Computed values

crystal & space group & case & functional & result & observed \\
\hline
Y$_2$Fe$_2$In & #65 & - & SevenNet-l3i5 (machine-learned potential) & lowest q = 0 optical phonon frequency ν$_{opt}$ (minus sign if imaginary) 82.16 cm-1 & - \\
B19 MoPt & - & [100] axis strained uniaxially by +1% & MEAM (force field) & strain energy 1.591 meV per atom; tension-positive uniaxial stress 3.412 GPa & - \\
NiAs-type AlAs & - & (0001) in-plane biaxial strain of +2%, no out-of-plane cell relaxation & DFT (r2SCAN) & computed band gap 0.0 eV & unstrained AlAs (zinc blende, F-43m): band gap 2.1 eV (photoresponse of surface barrier contact) \\
CsGeSbCl6 & P312 & on the lattice of CsGeSbBr6 & DD-PBE0 & computed band gap 4.8 eV & - \\
Ag$_2$ZnAsSeS$_3$ & #8 & Cm-type order, 50% pairs of dissimilar atoms & WC & average DOS within approximately ±0.4 eV of the Fermi level 0.218 states/eV per atom & - \\
Mn$_4$Fe$_4$Ni & #139 & - & DFT (r2SCAN) & average DOS within approximately ±0.2 eV of the Fermi level 0.851 states/eV per atom; spin polarization near the Fermi level 35.29 %; highest spin magnetic moment among all atomic sites 2.214 μB & - \\
MnSn$_6$ & #63 & at a pressure of 3 GPa & DFT (r2SCAN) & total magnetic moment per atom 0.5 Bohr magnetons per atom & - \\
BaPd$_2$Si & #194 & - & DFT (PBEsol) & enthalpy of formation -0.7 eV/atom & - \\
hexagonal Al1 Bi1 Ru3 Y1 & P-6m2 & - & vdW-DF-C09 & total magnetic moment per atom 0.1 Bohr magnetons per atom & - \\
Cd4Te3S & Amm2 & - & DFT (PBEsol) & computed band gap 0.4 eV & - \\
InAlSe3 & Cmc21 & +3% biaxial strain in the (010) plane, other dimensions held & HSE06+D3 & computed lowest direct band-gap energy E$_{dir}$ 1.896 eV; strain energy 16.41 meV per atom; average in-plane stress (tensile positive) 3.241 GPa & - \\
ScHfAu$_4$Si$_2$ & #38 & ε$_{biax}$ = -1.6% in the (001) plane & HSE12s+SOC & computed band gap 0.0 eV & - \\